Q: What does r²SCAN give for tetragonal Ge$_2$MoV$_2$ in #127?
A: The shear modulus is 90 GPa and the Young modulus is 231 GPa.

Q: What does r²SCAN+rVV10, harmonic give for cubic As$_4$Sn$_3$ in #215?
A: The softest optical mode frequency at the Γ point (r2SCAN, negative for an unstable mode) is 59 cm-1, the ω$_{max}$(Γ) (r2SCAN, no LO-TO splitting) is 227 cm-1, the lowest phonon frequency at cell-doubling wave vectors from r2SCAN (negative values denote imaginary modes) is 32 cm-1, the wavenumber of the largest imaginary mode at the r²SCAN level (written as negative, 0 if absent) is 0 cm-1, the highest r2SCAN phonon frequency is 238 cm-1 and the r²SCAN mean phonon frequency is 144 cm-1.

Task: estimate the r²SCAN result for trigonal AlLuO$_6$Te in #149.
Answer: formation enthalpy -2.57 eV/atom

Q: What does r²SCAN give for tetragonal GaN$_4$O$_2$PSi$_2$ in #122?
A: The net spin moment is 0.00 Bohr magnetons per atom.

Task: estimate the r²SCAN result for triclinic Cu$_3$Ge$_4$S$_{42}$Sc$_7$W$_{12}$ in #1.
Answer: formation enthalpy -1.08 eV/atom

Q: What does HSE give for rhombohedral O$_{12}$VW$_6$ in #146?
A: The calculated lowest direct bandgap is 1.31 eV and the calculated band gap including spin-orbit coupling is 1.15 eV.

Q: What does r²SCAN+rVV10, Reuss's bound at 300 K give for orthorhombic Al$_3$B$_4$W$_4$ in #71?
A: The Reuss bulk modulus K$_R$ at room temperature (r2SCAN) is 250.2 GPa.

Task: estimate the HSE result for orthorhombic O$_2$Te in #43.
Answer: formation enthalpy -0.94 eV/atom
As measured, O2Te (P41212) has a formation enthalpy of -77.75 kcal/mol (298 K).

Q: What does r²SCAN give for rhombohedral CaO$_{24}$Sr$_7$Ta$_6$V$_2$ in #155?
A: The V/N is 12.8 Å3/atom.

Task: estimate the HSE result for orthorhombic GaGeN$_3$Zn in #20.
Answer: calculated bandgap energy 2.95 eV
Measurements on GaGeN3Zn (alloy, P63mc) find a band gap of 3.03 eV (diffuse reflectance).

Q: What does r²SCAN+rVV10 give for rock-salt ZrN in Fm-3m?
A: The lowest plasma energy ħω_p over all polarisations is 8.95 eV, the intermediate-to-maximum principal plasma frequency ratio is 1, the solar absorptance of a flat surface is 10 %, the T$_{vis}$ (daylight, 10 nm thick film) is 67 %, the quasi-static Q$_{LSPR}$ (−ε$_1$/ε$_2$) at 633 nm is 10.60 and the reflectance at 633 nm is 95 %.

Task: estimate the optB86b-vdW result for tetragonal AuBiPb in #129.
Answer: D$_{calc}$ 12.96 g/cc and density of states at the Fermi level 0.465 per eV per atom